Calculated properties

| Compound | Symmetry | Case | lab value | Theory | V/N [A^3/atom] |
|---|---|---|---|---|---|
| Ba2AuAs | Fm-3m | - | - | LDA | 29.4 |
| theta-TaN | P-6m2 | +0.75% biaxial strain in the (10-10) plane | unstrained TaN (P-6m2): volume 10.78 Å³/atom (diffraction) | MS-B86bl | 10.9 |
| V2W | I4/mmm | - | - | LDA+SOC | 13.5 |
| Ge7Si | P-43m | - | - | rSCAN | 22.5 |